FeGeSbO6 [P-31c] / HSE06 hybrid DFT / maximum local moment m_max 4.14 μ_B / magnetization 0.00 T / E(lowest non-FM order) − E(FM) -16 meV per magnetic atom
quartz (silicon dioxide) [P3221] / r2SCAN meta-GGA / atomic volume 12.6 Å³ per atom [experiment: volume = 13.03 Å³/atom (diffraction)]
quaternary Heusler MnFeCoGe / r2SCAN meta-GGA / atomic volume 11.4 Å³ per atom
Mn4Fe2Ga3 [I4/mmm] / r2SCAN meta-GGA / ρ 7.28 g/cm^3 / decomposition energy ΔEd (compound minus competing phases) 97 meV atom⁻¹ / E_coh per atom 3.50 eV atom⁻¹ / electronic density of states at the Fermi level N(EF) 0.49 per eV per atom
intermetallic ScIr2Al [Fm-3m] / r2SCAN meta-GGA / E_form -1.09 eV atom⁻¹
intermetallic TiW [Fd-3m] / r2SCAN meta-GGA / atomic volume 16.1 Å³ per atom
intermetallic Nb2Co3Ga [P63/mmc] / r2SCAN meta-GGA / incompressibility 188 GPa
Sr3Bi2Te2S4 [R-3m] / HSE06 hybrid DFT / theoretical minimum direct band gap 1.45 eV
yttrium vanadium molybdenum oxide (Y8V7MoO32) [I-4] / B3LYP (remark: the magnetic order is undecided) / maximum local moment m_max 0.44 μ_B / magnetization 0.02 T
Ni3N (trinickel nitride) [P6322], H interstitial defect (H_i) / r2SCAN meta-GGA / binding energy Eb of one inserted H atom 0.02 eV / ΔV on adding one H atom 2.0 Å^3 / H-induced change in net cell magnetic moment (one atom added) 0.00 μ_B
CsBiF6 (caesium hexafluorobismuthate) [Fm-3m], (100) face / r2SCAN+rVV10 / E_vac − E_CBM (semilocal DFT) 5.69 eV / ionization energy (IE) calculated with a semilocal XC functional 10.04 eV
strontium nickel phosphide (SrNi10P6) [Pnma] / r2SCAN meta-GGA / atomic volume 13.0 Å³ per atom [experiment: volume = 13.30 Å³/atom (diffraction)]
copper mercury indium selenide (CuHg2InSe4) [I-42m] / HSE06+D3 / E_form -0.40 eV atom⁻¹
MnNi15Al4 [P4/mmm] / r2SCAN meta-GGA / magnetic moment per atom 0.46 Bohr magnetons per atom
Ca2AuZn5 [Cmcm], (132) surface / r2SCAN meta-GGA / surface energy γ 0.85 J m⁻²
Sc3SbSe2 [C2/c] / r2SCAN meta-GGA / incompressibility 79 GPa
PrFe2GeC [Cmcm] / r2SCAN meta-GGA / atomic volume 15.5 Å³ per atom
potassium gold germanide (K3AuGe4) [Pmmn] / r2SCAN meta-GGA / atomic volume 30.3 Å³ per atom [experiment: volume = 30.13 Å³/atom (diffraction)]
PbV12O30 [P1] / r2SCAN+U / atomic volume 12.5 Å³ per atom
M-fergusonite samarium orthoniobate / r2SCAN meta-GGA (remark: 4f moments left out) / magnetic moment per atom 0.00 Bohr magnetons per atom
intermetallic MgV2Ru3 [P-3m1] / r2SCAN+rVV10 / E_form -0.32 eV atom⁻¹
lithium zirconium iodide (Li2ZrI6) [P-31c], no spin / r2SCAN+rVV10 / atomic volume 33.7 Å³ per atom
Bi2SiO5 [Cmc21] / r2SCANh / E_form -1.97 eV atom⁻¹
ThPt2Zn4 [P42/mnm] / r2SCAN meta-GGA / magnetic moment per atom 0.00 Bohr magnetons per atom
Ba2InO3Cl [P4/nmm] / r2SCAN meta-GGA / modulus of rigidity (G) 36 GPa / modulus of elasticity in tension 92 GPa
BaNb2O6 (barium metaniobate) [Pbam], (010) face / r2SCAN meta-GGA / surface energy γ 0.76 J m⁻²
Hf4SiN3 [P63/mmc] / the RPA on formation and cohesion (on r2SCAN's orbitals) / energy of formation from the elements within the RPA -1.43 eV atom⁻¹ / RPA cohesive energy 6.95 eV atom⁻¹
CrTe7S7O29(SO3) [P1] / r2SCAN meta-GGA (remark: the magnetic order is undecided) / magnetic moment per atom 0.04 Bohr magnetons per atom
Ga24Al7SbN32 [P1] / evGW0 / theoretical VBM–CBM gap 1.91 eV
lutetium aluminum oxide (Lu3AlO6) [R-3] / G₀W₀@r2SCAN / theoretical difference between the direct and fundamental G0W0 band gaps without excitonic effects 0.18 eV
intermetallic Y2AgCd [P4/mmm] / RPBE / E_ads(O) from RPBE -2.662 eV
Cr2O3 (chromic oxide) [R-3c] / r2SCAN meta-GGA / ρ 5.24 g/cm^3 / E_coh per atom 5.53 eV atom⁻¹ [experiment: density = 5.2 g/cm³ (hexagonal, listed as specific gravity), cohesive energy = 2680.4 kJ/mol (298.15 K, atomisation enthalpy at 298 K)]